Simulation summary

When TaMo$_{2}$N$_{3}$ (P$\bar{3}$m1) is calculated with PET-OMat-S (machine-learned potential), the volume per atom is 10.4 A^3/atom. In experiments on unstrained ThHg2 (P63/mmc), the volume is 24.96 Å³/atom (diffraction). We ran MACE-MPA-0 (machine-learned potential) on ThHg$_{2}$ (P6$_{3}$/mmc) (-2.4% biaxial strain in the (10-10) plane) and found that its volume per atom is 25.1 A^3/atom. When lanthanum scandium gallium nitride (LaScGaN3) (I4mm, #107) is calculated with DFT-PBEsol (remark: doubtful: the gap is so narrow that the bands may be crossed or inverted), the calculated E$_{g}$ is 0.14 eV. When Fe$_{15}$Co (Pm$\bar{3}$m) (+2% uniaxial strain along [001], other dimensions held) is calculated with MACE-MPA-0 (machine-learned potential), the energy difference ΔE with respect to the unstrained lattice is 4.255 meV per atom and the axial stress under uniaxial loading (tensile positive) is 5.606 GPa. When Al$_{2}$GaBAs$_{4}$ (P$\bar{4}$2m) (+2.4% biaxial strain in the (001) plane) is calculated with DFT-PBEsol, the volume per atom is 20.9 A^3/atom. When CaMn$_{2}$SbBi (P3m1) is calculated with DFT (LDA) (remark: doubtful), the density of electronic states g(E) within roughly 0.2 eV on either side of the Fermi level is 0.507 states/eV per atom. We ran DFT-PBEsol on In$_{3}$GaP$_{4}$ (Amm2) (+1.5% biaxial strain in the (001) plane) and found that its cell length a is 4.139 Å, its lattice constant b is 8.284 Å, its cell length c is 11.36 Å, its crystallographic density D$_{x}$ is 4.587 g/cm^3, its average nearest-neighbor distance is 2.464 Å and its minimum first-shell coordination distance d$_{min}$ of Ga is 2.400 Å. We ran DFT-PBE on InScO$_{3}$ (P3m1) (remark: doubtful) and found that its hole eff. mass (directional harmonic avg.) is 1.305 m_0. We ran MACE-MPA-0+D3(BJ) (machine-learned potential) on LaAgTi$_{2}$O$_{6}$ (P4/mmm) (+3.6% biaxial strain in the (001) plane) and found that its volume per atom is 12.4 A^3/atom. We ran vdW-DF-C09 on TaMnB$_{2}$ (Amm2) (+1.5% biaxial strain in the (010) plane) and found that its magnetization M is 0.43 Bohr magnetons per atom. We ran DFT-HSE06 on BaSr2Hf3O9 (P4/mmm) and found that its calculated E$_{g}$ is 5.21 eV. We ran DFT-PBEsol on Sr2LaRuO6 (R-3) (remark: doubtful: the gap is so narrow that the bands may be inverted) and found that its hole eff. mass (directional harmonic avg.) is 3.523 m_0. When Sc$_{2}$GeSiO$_{7}$ (Cm) (at 12 GPa) is calculated with rigid-ion Morse (force field), the volume per atom is 11.4 A^3/atom. When CeIrAs (P63/mmc) (on the lattice of CeNiAs) is calculated with DFT-PBEsol (remark: doubtful), the density of electronic states g(E) within roughly 0.2 eV on either side of the Fermi level is 1.054 states/eV per atom. When a 2D slab of Ga$_{2}$SeTe$_{2}$ (on the lattice of Sc2SeTe2) is calculated with DFT-r2SCAN, the WF is 5.53 eV. When CaMg$_{2}$Bi$_{2}$ (P$\bar{3}$m1) is calculated with DFT-PBEsol, the Hill-averaged shear modulus G$_{H}$ is 23.97 GPa, the E$_{VRH}$ is 59.47 GPa, the elastic stiffness coefficient c$_{11}$ is 72.59 GPa, the elastic stiffness coefficient c$_{12}$ is 26.39 GPa and the elastic stiffness coefficient c$_{13}$ is 21.39 GPa.